Computed values

GaAl2B2Sb5 (R3m)
functional: DFT-PBEsol
volume per atom: 24 Å³/atom

Ti2N2S (Cmc21), +2% uniaxial strain along [001]
functional: DFT-PBEsol
volume per atom: 18 Å³/atom

Pt3CuGe6 (R-3m), +1% uniaxial strain along [0001]
functional: DFT-PBEsol
volume per atom: 17 Å³/atom

BeCu2PbS4 (I-42m)
functional: DFT-PBEsol
volume per atom: 19 Å³/atom

RuCoIr6 (P4/mmm), at 10 GPa
functional: DFT-r2SCAN
volume per atom: 13 Å³/atom

MgHf2Ni9 (P4/mmm), +0.8% biaxial strain in the (001) plane
functional: PET-OMat-S (machine-learned potential)
volume per atom: 13 Å³/atom

stannite Cu2HgGeS4 (I-42m), -1% biaxial strain in the (100) plane
functional: PET-OMat-S (machine-learned potential)
volume per atom: 20 Å³/atom
measured: unstrained Cu2HgGeS4 (I-42m): volume 19.84 Å³/atom (diffraction)

Ta3Mo5 (Imm2)
functional: PET-OMAD-S (machine-learned potential)
volume per atom: 16 Å³/atom

L12 Pt3Sn
functional: DFT-HSE06
volume per atom: 16 Å³/atom
measured: volume 16.00 Å³/atom (diffraction)

CF-type CaAl2O4, -1.5% (001) biaxial strain
functional: DFT-PBEsol
volume per atom: 9 Å³/atom
measured: unstrained CaAl2O4 (P21/c): volume 12.73 Å³/atom (diffraction)

Sc3In2Al2N7 (R3m)
functional: r2SCAN+D3(BJ)-ATM
volume per atom: 11 Å³/atom

BaSrAl4O8 (P1)
functional: MACE-MPA-0 (machine-learned potential)
volume per atom: 15 Å³/atom

C12H8AgN5O3 (C2), at 1.5 GPa
functional: rVV10
volume per atom: 10 Å³/atom
measured: C12H8AgN5O3 (C2) at ambient pressure: volume 11.46 Å³/atom (293 K, diffraction)

low-temperature monoclinic BaBiO3 (P21/c), +2% (001) biaxial strain
functional: DFT-PBEsol
volume per atom: 17 Å³/atom
measured: unstrained BaBiO3 (P21/c): volume 16.36 Å³/atom (diffraction)

TaF3Br (C2/m)
functional: HSE06+D3(BJ)
volume per atom: 19 Å³/atom

SnSi2 (Pmna), under uniaxial strain of +3% in the [010] direction
functional: GFN1-xTB (tight binding)
volume per atom: 25 Å³/atom

Ti3CoBi (P21/m)
functional: SG4
volume per atom: 17 Å³/atom

Pb4GaVO8 (Cmmm), at 2 GPa
functional: MACE-MPA-0+D3(BJ) (machine-learned potential)
volume per atom: 14 Å³/atom

PbSiO3 (Amm2)
functional: DFT-PBEsol
volume per atom: 13 Å³/atom
measured: PbSiO3 (P2/c): volume 14.79 Å³/atom (diffraction)

Mn5Fe2Co7 (P4/mmm)
functional: DFT-r2SCAN
volume per atom: 11 Å³/atom

AmO2 (Fm-3m)
functional: DFT-HSE06
volume per atom: 13 Å³/atom
measured: volume 12.95 Å³/atom (diffraction)

MgGa (C2/m), under uniaxial strain of -0.8% in the [001] direction
functional: DFT-PBEsol
volume per atom: 19 Å³/atom
measured: unstrained MgGa (I41/a): volume 19.16 Å³/atom (diffraction)

MgHg2Be2Te5 (R3m), at 4 GPa
functional: PET-MAD-S 1.6 (machine-learned potential)
volume per atom: 28 Å³/atom

Hf4AlC2Se (P-6m2), +1.5% (0001) biaxial strain
functional: DFT-r2SCAN
volume per atom: 16 Å³/atom

CuP2MoSe6 (C2)
functional: r2SCAN+rVV10
volume per atom: 23 Å³/atom

LuMn2Si2 (I4/mmm)
functional: PET-OMat-S (machine-learned potential)
volume per atom: 15 Å³/atom

Cu2HgSiS4 (I-42m), at 4 GPa
functional: DFT-HSE06
volume per atom: 19 Å³/atom

HgF (I4/mmm), at 1.5 GPa
functional: PET-OMat-S+D3(BJ) (machine-learned potential)
volume per atom: 18 Å³/atom
measured: HgF (I4/mmm) at ambient pressure: volume 18.25 Å³/atom (diffraction)

AgSbTe2 (Cmmm)
functional: DFT-r2SCAN
volume per atom: 28 Å³/atom
measured: AgSbTe2 (P4/mmm): volume 27.91 Å³/atom (293 K, diffraction)

Ga6PAs5 (C2)
functional: SevenNet-0 (machine-learned potential)
volume per atom: 23 Å³/atom

Nb2TiTaC4 (P3m1)
functional: vdW-DF3-opt2
volume per atom: 13 Å³/atom

Hf4Zr4Mo3WIr4 (P-43m), +3% (001) biaxial strain
functional: DFT-r2SCAN
volume per atom: 18 Å³/atom